Calculations on PdPt$_2$NiV$_2$ (space group Pmm2) with LDA (remark: doubtful: it includes the strain energy of another functional's geometry) yield an energy of mixing from V2Pt3Pd and V2Ni3Pd in the Pmm2 structure of -12.21 meV/atom.
Calculations on TiHfGe$_2$O$_8$ (space group Cm) with HSE06 yield a lowest optical phonon at the zone centre (negative if imaginary) of 102.0 cm⁻¹.
With LAK, we obtain for Al$_3$PdRu$_2$ (space group Cmmm) (remark: doubtful: it includes the strain energy of another functional's geometry) a formation energy of -0.9 eV per atom.
With HSE06, we obtain for NaKS (space group Pnma) a calculated band gap of 2.6 eV.
Calculations on tetradymite (Bi$_2$Te$_2$S) with GW (G0W0@HSE06) yield a calculated band gap of 0.8 eV. Measurements on Bi2Te2S (R-3m) find a band gap of 0.22 eV (polycrystal, from the Seebeck coefficient against temperature).
With r²SCAN, we obtain for AlB$_2$N$_2$P (space group I-4m2) ([110] axis strained uniaxially by +1.5%) a calculated smallest direct gap of 1.555 eV.
Calculations on Nb5Ag (space group Cmmm) (-1.5% uniaxial strain along [100]) with HSE06 yield a volume of 18 Å³ per atom.
Calculations on IrNiRu$_2$Sr$_2$As$_4$ (space group C222) (under biaxial strain of -2.4% in the (010) plane) with HISS yield a density of states within about 0.2 eV of the Fermi level of 0.271 states/eV per atom, an energy relative to the unstrained cell of 15.56 meV/atom and a mean in-plane stress, positive in tension of -5.541 GPa.
Calculations on Pt3CuAl2 (space group P3m1) (+1.2% biaxial strain in the (0001) plane) with PET-MAD-S 1.6 (machine-learned potential) yield a lowest optical phonon at the zone centre (negative if imaginary) of 45.11 cm⁻¹.
Calculations on ZnNi$_2$TiLa (space group I-4m2) with PBEsol yield a lowest optical phonon at the zone centre (negative if imaginary) of 93.47 cm⁻¹.
With HSE06, we obtain for K2VMnF6 (space group Fm-3m) a largest spin moment on one atom of 4.448 μB.
With r²SCAN, we obtain for ilmenite-type MnGeO$_3$ (space group R-3) a largest spin moment on one atom of 4.294 μB. Experiment gives it an ordered moment of 4.6 μB (for Mn, at 4.2 K, by neutron diffraction, on a powder).
With r²SCAN, we obtain for TiNbMo (space group Imma) a density of states within about 0.2 eV of the Fermi level of 1.083 states/eV per atom, a Drude plasma energy (mean over directions) of 4.571 eV and a resistivity times mean free path, ρλ (mean over directions) of 9.771 10⁻¹⁶ Ω m².
Calculations on Ga$_6$As$_5$Sb (space group Pmm2) with PET-OMat-S+D3(BJ) (machine-learned potential) yield a volume of 24 Å³ per atom.
With PBEsol, we obtain for MoS$_3$ (space group Imma) (under biaxial strain of +1% in the (001) plane) a volume of 19 Å³ per atom.
With PET-OMat-S (machine-learned potential), we obtain for Cs2Te5 (space group C2/m) a formation energy of -0.6 eV per atom.